Simulation summary

Ti7Si in Im-3m; r2SCAN; volume 17 Å³ per atom
GaSnTaO6 in P312; r²SCAN+rVV10; volume 11 Å³ per atom
CaTiSe2 in Pmmn; r2SCAN; volume 23 Å³ per atom
BiB4N4 in R-3m; vdW-DF3-opt2; volume 14 Å³ per atom
KAu3GeS4 in Pbca; r2SCAN; volume 26 Å³ per atom
niobium trisulfide in P2_1/m; r²SCAN+rVV10; volume 19 Å³ per atom
rock-salt magnesia; r²SCAN+rVV10; volume 9 Å³ per atom [experiment: volume 9.44 Å³/atom (diffraction)]
Y2PtSe5 in C2/m; r²SCAN+rVV10; volume 27 Å³ per atom
Ti4Mn4Al in Pmma; r2SCAN; volume 14 Å³ per atom
MgZn2Ga2P4 in Cm, no spin; r²SCAN+rVV10; volume 20 Å³ per atom
W2MoO7 in P-1; r²SCAN+U+rVV10; volume 12 Å³ per atom
Fe2AuAs in Pnma; r²SCAN+rVV10; volume 15 Å³ per atom